Calculated properties

According to PET-MAD-S 1.6 (machine-learned potential), ZrS (space group #129) ((110) plane strained biaxially by -3%) (remark: doubtful: it relaxed to a cell whose proportions differ from the given one's by over 8%) has an average volume per atom of 17.7 A^3/atom. Experiment gives unstrained ZrS (P4/nmm) a volume of 19.88 Å³/atom (diffraction).
According to r2SCAN meta-GGA, Sr₂Ca₃Ir₂ (space group #12) has a Debye temperature ΘD from the average sound velocity of 195.5 K.